First-principles data

When K₆MnO₄ [P6₃mc, No. 186] (spins ferromagnetic) is calculated with DFT-PBEsol, the maximum spin magnetic moment on a single atom is 3.575 μ_B. When GdGa₃O₆ [Cm, No. 8] (on the lattice of InGa3O6) is calculated with DFT-PBE, the maximum spin magnetic moment on a single atom is 6.667 μ_B. Experiment gives La2CoO4 (Cmce) an ordered moment of 2.9 μB (for Co). We ran DFT-PBEsol on La₂CoO₄ [Cmce, No. 64] (started as Cmc21) and found that its maximum spin magnetic moment on a single atom is 1.458 μ_B and its ΔE (vs. I4/mmm phase) is -2.07 meV per atom. When AgCrGe₂O₆ [C2/c, No. 15] is calculated with PBE+U, the maximum spin magnetic moment on a single atom is 2.940 μ_B. When Cs2CoSe2 [Ibam] (+1.6% biaxial strain in the (100) plane) is calculated with DFT-r2SCAN (remark: not the ground state), the maximum spin magnetic moment on a single atom is 2.313 μ_B. In experiments on unstrained KMnF3 (perovskite, Pm-3m), the ordered moment is 5.1 μB (for Mn, neutron diffraction). When cubic KMnF₃ (+2% biaxial strain in the (001) plane, other dimensions held) is calculated with BLYP, the maximum spin magnetic moment on a single atom is 4.489 μ_B. When TiMnSi [Pnma, No. 62] is calculated with DFT-PBE, the maximum spin magnetic moment on a single atom is 1.630 μ_B. When Eu₁₄Ga₃As₉P₃ [R3, No. 146] is calculated with PBE+U, the maximum spin magnetic moment on a single atom is 6.720 μ_B. We ran revTPSS on Cu2CoAl [P3m1] (remark: doubtful) and found that its maximum spin magnetic moment on a single atom is 0.046 μ_B. We ran DFT-PBEsol on La₂ScFeO₆ [R3̄, No. 148] (at 5 GPa) and found that its maximum spin magnetic moment on a single atom is 0.913 μ_B. We ran DFT-PBEsol on FeSbO₄ [F222, No. 22] and found that its maximum spin magnetic moment on a single atom is 3.745 μ_B. When Cu₂CoSnSe₄ [C2, No. 5] (+2% biaxial strain in the (001) plane) is calculated with DFT-PBE, the maximum spin magnetic moment on a single atom is 2.069 μ_B, the energy difference ΔE with respect to the unstrained lattice is 5.655 meV per atom and the average in-plane stress (tensile positive) is 1.974 GPa. We ran PBE+U on Sr₅Co₂MoO₁₀ [I4/mmm, No. 139] and found that its maximum spin magnetic moment on a single atom is 2.220 μ_B. We ran BLYP+U on Li₂CoMn₃O₈ [R3m, No. 160] (+0.5% biaxial strain in the (0001) plane) and found that its maximum spin magnetic moment on a single atom is 2.983 μ_B. When Mg₂BiVO₆ [Cmcm, No. 63] is calculated with PBE+U, the maximum spin magnetic moment on a single atom is 0.000 μ_B. When EuSrHfZrO₆ [F4̄3m, No. 216] (at 2 GPa) is calculated with DFT-r2SCAN, the maximum spin magnetic moment on a single atom is 6.592 μ_B. We ran DFT-PBEsol on FeCoF₄ [Cmmm, No. 65] and found that its maximum spin magnetic moment on a single atom is 3.651 μ_B. We ran DFT-PBEsol on Ni4Co4CN [P4/mmm] (remark: doubtful) and found that its maximum spin magnetic moment on a single atom is 1.976 μ_B. We ran DFT-PBE on CaEuAl₈ [Cmmm, No. 65] and found that its maximum spin magnetic moment on a single atom is 6.543 μ_B. When NaMn2F6 [P321] is calculated with PBE+U, the maximum spin magnetic moment on a single atom is 4.640 μ_B. When TaVSn₂S₆TeSe [P3m1, No. 156] (+0.8% biaxial strain in the (0001) plane) is calculated with HSEsol, the maximum spin magnetic moment on a single atom is 1.638 μ_B. When NaCr2O4 [I41/amd] (on the lattice of NaMo2O4) is calculated with MS2, the maximum spin magnetic moment on a single atom is 2.366 μ_B. In the lab, unstrained InCrO3 (Pnma) shows an ordered moment of 2.5 μB (for Cr, 1.5 K, neutron powder diffraction). We ran HSE03 on InCrO₃ [Pna2₁, No. 33] (+2.4% biaxial strain in the (100) plane) and found that its maximum spin magnetic moment on a single atom is 2.930 μ_B. Measurements on MnPSe3 (R-3) find an ordered moment of 4.666 μB (layered rhombohedral, powder, for Mn, 15 K, neutron magnetic PDF). When MnPSe₃ [R3̄, No. 148] is calculated with rev-vdW-DF2, the maximum spin magnetic moment on a single atom is 4.119 μ_B. When V2Fe2O3F9 [P1] is calculated with PBE+U, the maximum spin magnetic moment on a single atom is 4.290 μ_B. We ran PBEsol+U on AgCrSSe [R3m, No. 160] and found that its maximum spin magnetic moment on a single atom is 3.055 μ_B. As measured, Cu2V2O7 (Fdd2) has an ordered moment of 0.84 μB (for Cu, 5 K, neutron powder diffraction). We ran DFT-PBE on Cu₂V₂O₇ [C2/m, No. 12] and found that its maximum spin magnetic moment on a single atom is 0.494 μ_B. Experiment gives CuMnO2 (C2/m) an ordered moment of 3.03 μB (for Mn, 4 K, neutron powder diffraction). When CuMnO2 [C2/m] is calculated with PW91 (remark: not the ground state), the maximum spin magnetic moment on a single atom is 3.525 μ_B. We ran PBE+U on Eu₂Mn₂RuGe₅ [Ibam, No. 72] and found that its maximum spin magnetic moment on a single atom is 6.710 μ_B. We ran PW91+U on EuYN2 [P-6m2] (at 5 GPa) and found that its maximum spin magnetic moment on a single atom is 5.952 μ_B. When Gd₂Ru₂O₇ [I4₁/amd, No. 141] is calculated with PBE+U, the maximum spin magnetic moment on a single atom is 6.830 μ_B. We ran DFT-r2SCAN on La₂RuAlO₆ [P4/mmm, No. 123] (remark: doubtful) and found that its maximum spin magnetic moment on a single atom is 0.757 μ_B.